Simulation summary

monoclinic hafnia, -1.5% (001) biaxial strain; HSE06@PBE; calculated Eg^dir 5.987 eV [experimental value: unstrained HfO2 (monoclinic, P21/c): smallest direct gap = 5.61 eV (powder, 300 K, diffuse reflectance)]
FeRuBi2O6 in R3, +3% (0001) biaxial strain; MACE-MPA-0 (machine-learned potential); cell volume per atom 13.5 Å³/atom
Bi2S3 (bismuth(III) sulfide) in R-3m, +1.5% (0001) biaxial strain; PET-MAD-S 1.6+D3(BJ) (machine-learned potential); cell volume per atom 26.3 Å³/atom [experimental value: unstrained Bi2S3 (Pnma): volume = 25.35 Å³/atom (diffraction)]
TaNbN2 in Amm2, -1% uniaxial strain along [100]; DFT (r2SCAN); density of states N(E) averaged over approximately EF ± 0.4 eV 0.162 states/eV per atom; strain-induced change in total energy 2.196 meV atom⁻¹; stress along the uniaxial loading direction (positive for tension) -6.253 GPa